First-principles data

With r²SCAN, we obtain for As1 Co1 H2 Pa1 (space group #187) a net magnetic moment μ of 0.00 μB/atom.
Calculations on SiC (silicon carbide) (space group #61) with PBE yield a calculated Eg (direct) of 3.02 eV. Experiment gives SiC (3C, F-43m) a smallest direct gap of 6.0 eV (298 K).
With r²SCAN, we obtain for Cr2 S4 V1 (space group #12) a formation energy from the elements of -1.16 eV atom⁻¹.
Calculations on Au2 In1 La1 Si1 (space group #107) with r²SCAN yield a DOS at the Fermi level of 0.36 per eV per atom.
Calculations on Ba1 Ce2 O4 (space group #227) with r²SCAN yield a formation energy from the elements of -3.41 eV atom⁻¹.
With r²SCAN, we obtain for Ba3Pd2O7 (space group I4/mmm) a formation energy from the elements of -1.78 eV atom⁻¹.
Calculations on tetragonal sodium thiophosphate with HSE06 yield a calculated Eg (direct) of 3.37 eV. As measured, it has a band gap of 4.05 eV (powder, UV-vis diffuse reflectance).
Calculations on F6 Mn1 Pd2 (space group #146) with r²SCAN+U yield a volume per atom of 14.8 Å^3/atom.
Calculations on Mo1 N2 Zn1 (space group #186) with r²SCAN yield a D_calc of 7.52 g/cm³, a formation energy ΔEcp relative to the most competing phases of 15 meV/atom and an atomisation energy per atom of 4.59 eV atom⁻¹.
Calculations on Na2CoSiO4 (sodium cobalt silicate) (space group #7) with r²SCAN+U yield a D_calc of 3.24 g/cm³ and a formation energy ΔEcp relative to the most competing phases of -12 meV/atom.
Calculations on MnPtBi (space group F-43m) with r²SCAN+rVV10 yield a largest site-resolved magnetic moment of 4.22 μ_B, a μ0M of 0.77 T, a magnitude of the spin polarization at the Fermi level of 24 % and a ferromagnetic stabilization energy relative to the lowest competing magnetic order of 98 meV per magnetic atom.
Calculations on Nb13Sb3 (space group Fm-3) with PBE yield a net magnetic moment μ of 0.00 μB/atom.
Calculations on Ag2 K1 Li1 S2 (space group #11) with r²SCAN+rVV10 yield a calculated Eg (direct) of 1.44 eV.
With r²SCAN+U, we obtain for K3 O12 U4 (space group #99) a volume per atom of 16.4 Å^3/atom.
Calculations on La3 O6 Sc1 (space group #148) with r²SCAN yield a net magnetic moment μ of 0.00 μB/atom.
With r²SCAN, we obtain for Gd2 O7 Os1 (space group #51) a volume per atom of 16.2 Å^3/atom.
Calculations on Cl4 Li1 O1 Ta1 (space group #82) with r²SCAN+rVV10 yield a calculated bandgap energy of 3.37 eV.
With r²SCAN, we obtain for Ag1 As2 Cr1 K4 (space group #44) a largest site-resolved magnetic moment of 3.69 μ_B, a μ0M of 0.00 T and a ferromagnetic stabilization energy relative to the lowest competing magnetic order of -157 meV per magnetic atom.
With an optimally tuned hybrid with spin-orbit coupling, we obtain for Hf2SnO6 (space group Pca21) a calculated bandgap energy of 5.49 eV.
Calculations on LiClO3 (space group P1) with r²SCAN yield a volume per atom of 13.3 Å^3/atom.
Calculations on C2 Ti2 V1 (space group #15) with r²SCAN yield a calculated bandgap energy of 0.00 eV.
With PBE, we obtain for Mn1 Ni1 O6 W1 (space group #163) a volume per atom of 10.4 Å^3/atom.
With r²SCAN, we obtain for thortveitite-type manganese pyroarsenate a largest site-resolved magnetic moment of 4.19 μ_B, a μ0M of 0.00 T and a ferromagnetic stabilization energy relative to the lowest competing magnetic order of -12 meV per magnetic atom.
With HSEsol, we obtain for Au1 Se2 Tl1 (space group #47) a volume per atom of 27.5 Å^3/atom.
With BEEF-vdW, we obtain for Ba1 Na1 Sb1 (space group #189) a net magnetic moment μ of 0.00 μB/atom.
Calculations on Cl6 Hg2 K1 Na1 (space group #26) with r²SCAN+rVV10 yield a volume per atom of 25.6 Å^3/atom.
Calculations on Ti6O11(OH)2 (hydrogen hexatitanate) (space group #12) with r²SCAN+rVV10 yield a formation energy from the elements of -3.00 eV atom⁻¹.
Calculations on Cl6 In1 K1 Rb2 (space group #225) with r²SCAN+rVV10 yield a net magnetic moment μ of 0.00 μB/atom.
Calculations on Cs1 Ga1 H2 (space group #63) with HSE06 yield a calculated bandgap energy of 1.50 eV.
With r²SCAN+U, we obtain for Br6 Fe1 Nb1 (space group #12) a volume per atom of 31.6 Å^3/atom.
Calculations on Na2CdO2 (space group Pbcn) with HSE06 yield a net magnetic moment μ of 0.00 μB/atom.
With PBE, we obtain for β-diniobium carbide a D_calc of 7.77 g/cm³, a formation energy ΔEcp relative to the most competing phases of 10 meV/atom, an atomisation energy per atom of 7.79 eV atom⁻¹ and a DOS at the Fermi level of 0.40 per eV per atom. Measurements on Nb2C (Fe2N type, P63/mmc) find a density of 7800 kg/m³. Measurements on Nb2C (hexagonal, P63/mmc) find a cohesive energy of 8.1 eV per atom (atomization energy from thermochemical data at 298 K).